First-principles data

As measured, BaF2 (Fm-3m) has a highest zone-centre phonon of 240.9 cm⁻¹ (fluorite, single crystal, 300 K, Raman spectroscopy). When fluorite-type BaF2 is calculated with r²SCAN+D3 (remark: without LO-TO splitting), the highest Γ-point phonon frequency is 246 cm⁻¹.

When GaAgS2 (I-42d) is measured, the highest zone-centre phonon is 368.3 cm⁻¹ (E(TO) mode). We ran DFT (LDA) on chalcopyrite GaAgS2 (I-42d) (remark: without LO-TO splitting) and found that its highest Γ-point phonon frequency is 362 cm⁻¹.

Measurements on LiF (Fm-3m) find a highest zone-centre phonon of 305.2 cm⁻¹. When B1 LiF is calculated with LAK (remark: without LO-TO splitting), the highest Γ-point phonon frequency is 327 cm⁻¹.

When Ti3Na2O7 (P21/m) is calculated with DFT-PBEsol (remark: without LO-TO splitting), the highest Γ-point phonon frequency is 891 cm⁻¹.

We ran r²SCAN+D3 on gurimite (V2Ba3O8) (remark: without LO-TO splitting) and found that its highest Γ-point phonon frequency is 876 cm⁻¹.

When tetragonal BiOCl (P4/nmm) is calculated with B3LYP (remark: it relaxed far from the starting structure; without LO-TO splitting), the highest Γ-point phonon frequency is 503 cm⁻¹.

In the lab, TiYO3 (Pnma) shows a highest zone-centre phonon of 650 cm⁻¹ (single crystal, 80 K, polarized Raman scattering). We ran DFT-r2SCAN on orthorhombic TiYO3 (remark: without LO-TO splitting) and found that its highest Γ-point phonon frequency is 607 cm⁻¹.

When V3LiO8 (P21/m) is calculated with PBE+U (remark: without LO-TO splitting), the highest Γ-point phonon frequency is 1024 cm⁻¹.

As measured, AgBr (Fm-3m) has a highest zone-centre phonon of 79 cm⁻¹ (290 K, far-infrared reflection). When rock salt AgBr (Fm-3m) is calculated with BEEF-vdW (remark: without LO-TO splitting), the highest Γ-point phonon frequency is 66 cm⁻¹.

We ran BEEF-vdW on skutterudite CoAs3 (Im-3) (remark: without LO-TO splitting) and found that its highest Γ-point phonon frequency is 297 cm⁻¹.

In the lab, CdS (F-43m) shows a highest zone-centre phonon of 246 cm⁻¹ (film, 4.1 nm, 100 K, in situ resonant Raman). We ran rVV10 on wurtzite CdS (P63mc) (remark: without LO-TO splitting) and found that its highest Γ-point phonon frequency is 283 cm⁻¹.

We ran DFT-PBEsol on ZrRb2F6 (P-3m1) (remark: without LO-TO splitting) and found that its highest Γ-point phonon frequency is 569 cm⁻¹.

When rock-salt TiN (Fm-3m) is calculated with rev-vdW-DF2 (remark: without LO-TO splitting), the highest Γ-point phonon frequency is 526 cm⁻¹.

Experimentally, Ru2USi2 (I4/mmm) has a highest zone-centre phonon of 434 cm⁻¹ (body-centred tetragonal, single crystal, 300 K, Raman scattering). When Ru2USi2 (I4/mmm) is calculated with revPBE (remark: without LO-TO splitting), the highest Γ-point phonon frequency is 429 cm⁻¹.

As measured, Al2ZnO4 (Fd-3m) has a highest zone-centre phonon of 758 cm⁻¹ (single crystal, Raman). We ran B3LYP on gahnite (Al2ZnO4) (remark: without LO-TO splitting) and found that its highest Γ-point phonon frequency is 774 cm⁻¹.

In the lab, Fe2ZnO4 (Fd-3m) shows a highest zone-centre phonon of 647 cm⁻¹ (spinel, 300 K, Raman spectroscopy). We ran r²SCAN0 on franklinite (Fe2ZnO4) (remark: without LO-TO splitting) and found that its highest Γ-point phonon frequency is 706 cm⁻¹.

Experiment gives Mg2Si (Fm-3m) a highest zone-centre phonon of 267 cm⁻¹ (at 300 K). We ran rev-vdW-DF2 on antifluorite Mg2Si (remark: without LO-TO splitting) and found that its highest Γ-point phonon frequency is 275 cm⁻¹.

Experiment gives VNdO4 (I41/amd) a highest zone-centre phonon of 871.1 cm⁻¹ (Raman). We ran DFT-HSE06 on zircon-type VNdO4 (remark: without LO-TO splitting) and found that its highest Γ-point phonon frequency is 922 cm⁻¹.

Measurements on SnS2 (P-3m1) find a highest zone-centre phonon of 339 cm⁻¹ (single crystal, room-temperature far-infrared reflectivity). When 2H-SnS2 is calculated with PET-MAD, harmonic, on a structure that the potential relaxed and DFT didn't (remark: without LO-TO splitting), the highest Γ-point phonon frequency is 356 cm⁻¹.

In experiments on InN (F-43m), the highest zone-centre phonon is 457 cm⁻¹ (film, Raman scattering). We ran r²SCANh on wurtzite InN (P63mc) (remark: without LO-TO splitting) and found that its highest Γ-point phonon frequency is 589 cm⁻¹.

Experimentally, AlN (F-43m) has a highest zone-centre phonon of 646 cm⁻¹ (film, infrared spectroscopic ellipsometry). When wurtzite AlN is calculated with PBE0 (remark: without LO-TO splitting), the highest Γ-point phonon frequency is 746 cm⁻¹.

In the lab, SnTe (Fm-3m) shows a zone-centre TO phonon of 3.2 meV (rock salt, 4 K). When rock salt SnTe (Fm-3m) is calculated with PBEsol, harmonic, on the crystal relaxed again in that (remark: without LO-TO splitting), the highest Γ-point phonon frequency is 34 cm⁻¹.

When Al2MgO4 (Fd-3m) is measured, the highest zone-centre phonon is 768 cm⁻¹ (cubic spinel, single crystal, confocal Raman). We ran BLYP on Al2MgO4 spinel (remark: without LO-TO splitting) and found that its highest Γ-point phonon frequency is 729 cm⁻¹.

Experimentally, IrLi2O3 (C2/m) has a highest zone-centre phonon of 640 cm⁻¹ (powder, micro-Raman). When alpha-IrLi2O3 (C2/m) is calculated with r²SCAN+D3 (remark: without LO-TO splitting), the highest Γ-point phonon frequency is 635 cm⁻¹.

In the lab, ErPO4 (I41/amd) shows a highest zone-centre phonon of 1058 cm⁻¹ (295 K, micro-Raman). We ran DFT-HSE06 on zircon-type ErPO4 (remark: without LO-TO splitting) and found that its highest Γ-point phonon frequency is 1080 cm⁻¹.

In experiments on CoLiO2 (R-3m), the highest zone-centre phonon is 594 cm⁻¹ (powder, Raman mapping). When layered CoLiO2 (R-3m) is calculated with PET-MAD, harmonic, on a structure that the potential relaxed and DFT didn't (remark: without LO-TO splitting), the highest Γ-point phonon frequency is 602 cm⁻¹.

As measured, AlP (F-43m) has a zone-centre TO phonon of 54.5 meV, or 440 cm⁻¹ (zincblende). When zinc blende AlP (F-43m) is calculated with DFT-HSE06 (remark: without LO-TO splitting), the highest Γ-point phonon frequency is 443 cm⁻¹.

Experimentally, CuSbS2 (chalcostibite, Pnma) has a highest zone-centre phonon of 335 cm⁻¹ (film, Raman). We ran revPBE on chalcostibite CuSbS2 (Pnma) (remark: without LO-TO splitting) and found that its highest Γ-point phonon frequency is 313 cm⁻¹.

When Sb2Se3 (Pnma) is measured, the highest zone-centre phonon is 213 cm⁻¹ (at 300 K, by Raman spectroscopy, on a single crystal). When antimonselite (Sb2Se3) is calculated with BLYP (remark: it relaxed far from the starting structure; without LO-TO splitting), the highest Γ-point phonon frequency is 220 cm⁻¹.

Experiment gives CuAs2O4 (P42/mbc) a highest zone-centre phonon of 810 cm⁻¹ (micro-Raman). We ran MS2 on trippkeite CuAs2O4 (remark: without LO-TO splitting) and found that its highest Γ-point phonon frequency is 791 cm⁻¹.

Experimentally, GaAs (F-43m) has a highest zone-centre phonon of 267.5 cm⁻¹ (zone-centre TO phonon). When zinc blende GaAs is calculated with PET-OMAD, harmonic, on a structure that the potential relaxed and DFT didn't (remark: without LO-TO splitting), the highest Γ-point phonon frequency is 255 cm⁻¹.

As measured, KHF2 (I4/mcm) has a highest zone-centre phonon of 1450 cm⁻¹ (infrared absorption between 90 and 293 K). When α-KHF2 (I4/mcm) is calculated with revPBE (remark: without LO-TO splitting), the highest Γ-point phonon frequency is 1344 cm⁻¹.